| Formula | Space group | System | Theory | Remark | Result | experiment |
|---|---|---|---|---|---|---|
| Fe3Ir2PdNi6 | Pmm2 | on the lattice of Fe3Co2PdNi6 | GGA-PBEsol | - | magnetization M 1.02 μ_B/atom | - |
| TiRu6Al5 | Cmmm | - | r²SCAN | - | unit-cell parameter a 4.241 Å; lattice constant b 12.69 Å; c-axis lattice parameter 6.008 Å; density 8.108 g/cm3; mean NN distance 2.582 Å | - |
| K4Li2AlGaP4 | I222 | -1.5% equibiaxial strain in (001) | GGA-PBEsol | - | volume per atom 22.2 Å³/atom | - |
| alpha-CO | - | - | DD-RSH-CAM | - | computed band gap 13.00 eV | - |
| LiGeP | P63mc | - | PET-MAD-S 1.6 (machine-learned potential) | - | C44 19.19 GPa; Hill-averaged Poisson ratio 0.253; isotropic aggregate VP 4.997 km s⁻¹; polycrystalline shear wave velocity 2.874 km s⁻¹; elastic Debye temperature θD 360.1 K | - |
| LaAuSe2 | Pc | - | r²SCAN | - | ΔHf -1.42 eV atom⁻¹ | - |
| LuCrRh6 | P4/mmm | - | MACE-MPA-0 (machine-learned potential) | - | compression modulus 202 GPa | - |
| MnPt5Ga4 | P4/mmm | - | HSE | - | computed band gap 0.00 eV | - |
| Ce2Rh3Al | R-3m | - | WC | - | near-Fermi-level density of states (DOS, window half-width ≈ 0.2 eV) 1.529 states/eV per atom | - |
| BaSrNi2Zn2Ge4 | C222 | 4 GPa | PET-OMAD-S (machine-learned potential) | - | volume per atom 18.0 Å³/atom | - |
| Sc4S3 | Cmmm | -4.5% equibiaxial strain in (001) | r²SCAN | - | near-Fermi-level density of states (DOS, window half-width ≈ 0.2 eV) 0.448 states/eV per atom; strain energy Es 48.60 meV per atom; average in-plane stress (σxx + σyy)/2 (tensile > 0) -9.495 GPa | - |
| Zr4C3 | R-3m | - | rVV10 | - | near-Fermi-level density of states (DOS, window half-width ≈ 0.2 eV) 0.359 states/eV per atom | - |
| YSn2 | I41/amd | - | DFT-LDA | - | lowest q = 0 optical phonon frequency ν_opt (minus sign if imaginary) 22.70 cm-1 | - |
| RbCaVI2Cl4 | C2 | spins alternating (110) planes | WC | - | magnetization M 0.00 μ_B/atom | - |
| AlSe2 | P63/mmc | - | rev-vdW-DF2 | - | total energy with respect to the P1 structure 176.7 meV per atom | - |
| Mn3Pt | P-4m2 | +4.5% (100) biaxial strain, out-of-plane dimension fixed | GGA-PBEsol | - | mean NN distance 2.616 Å; minimum distance from Mn to its nearest neighbors 2.603 Å; d_max from Mn to its first coordination shell 2.824 Å | - |
| VRu3 | Imm2 | - | GGA-PBEsol | - | volume per atom 13.2 Å³/atom | - |
| BaPbTa2O6 | P4/mmm | -1% equibiaxial strain in (001) | MS2 | - | near-Fermi-level density of states (DOS, window half-width ≈ 0.2 eV) 0.332 states/eV per atom | - |
| fcc Ni | - | under uniaxial strain of +0.75% in the [111] direction | r²SCAN | - | volume per atom 10.6 Å³/atom | unstrained Ni (Fm-3m): volume = 10.94 Å³/atom (diffraction) |
| La2Co4SiGeN2 | Amm2 | spins ferromagnetic | HSE | - | computed band gap 0.00 eV | - |
| Ta8Sn | I4/mmm | - | GGA-PBEsol | without LO-TO splitting | maximum zone-center phonon frequency (no LO-TO splitting) 178 cm-1 | - |
| brookite TiO2 | Pbca | +1.8% shear deformation between [001] and [100] | SevenNet-l3i5+D3(BJ) (machine-learned potential) | - | strain energy Es 1.006 meV per atom; shear stress τ 1.651 GPa | - |
| LiSmAu2P2 | P-3m1 | - | GGA-PBEsol | - | volume per atom 17.8 Å³/atom | - |
| C6H22Br4N2Sn | P-1 | - | r2SCAN+D3(BJ) | without LO-TO splitting | maximum zone-center phonon frequency (no LO-TO splitting) 3187 cm-1 | - |